compound	symmetry	case	expt.	method	remark	volume per atom [Å³ per atom]
CaScAl₆	P4/mmm, tetragonal	-	-	PBEsol	-	18.0
Sn2Pb3Se3Te2	R-3m	-	-	PBEsol	-	29.4
IrCu₄Ag	P3m1, trigonal	+3% [112̄0] uniaxial strain	-	SevenNet-l3i5 (machine-learned potential)	-	13.6
CoNi₄Al₅	P3m1, trigonal	-	-	r²SCAN	doubtful	12.5
Ag₂GeS₃	Cc, monoclinic	biaxially strained by +1.5% in the (001) plane	unstrained Ag2GeS3 (Cmc21): volume = 22.06 Å³/atom (diffraction)	r²SCAN	-	22.5
HgO	P3221	+0.75% biaxial strain in the (10-10) plane	unstrained HgO (Imm2): volume = 16.13 Å³/atom (diffraction)	vdW-DF-C09	-	15.0
V7Mo2	C2/m	-	-	PBEsol	-	13.5
GaAlSe₂	I4/mcm, tetragonal	biaxially strained by +1.5% in the (001) plane	-	HSE06	-	24.3
Ga₅AlN₄Sb₂	P3m1, trigonal	-	-	PET-OMAD-S (machine-learned potential)	-	15.7
MnNi₂Mg₃	P4/mmm, tetragonal	-	-	HSE06	not the ground state; doubtful: it relaxed to a cell whose proportions differ from the given one's by over 8%	16.1
RbKSc₂Sb₂O	I4mm, tetragonal	-	-	r²SCAN	-	27.4
CuAlTe₂	Pmm2, orthorhombic	-	-	r²SCAN	-	27.4
KAlTe₂	P4₂/m, tetragonal	biaxially strained by +3% in the (001) plane	-	PBEsol	-	48.5
NiIn5	I4/mcm	-	-	WC	-	22.0
CaAuZn₂Ge	I4mm, tetragonal	-	-	OFR2	-	18.9
InMnGaH6	P312	-	-	MS2	-	10.4
Lu₄AuCu₂Ga	R3̄m, rhombohedral	-	-	PBEsol	-	19.7
La₆GdSe₈	Fm3̄m, cubic	-	-	PET-OMat-S (machine-learned potential)	-	29.9
MgCd₂ZnSe₄	P4̄2m, tetragonal	-	-	AM05	-	26.3
Rh₅Ni₃	I4̄m2, tetragonal	-	-	PBEsol	-	12.5
HfZrTiNi4As3P	Pm	-2% biaxial strain in the (001) plane	-	MACE-MPA-0 (machine-learned potential)	-	15.0
TiCo4Ge3	I4/mmm	-	-	PBEsol	-	11.9
Mg₂Ni₂Si₃	C2/m, monoclinic	P = 2 GPa	-	PBEsol	-	13.7
Pd₇Ag	Fm3̄m, cubic	-	-	EAM (force field)	-	14.9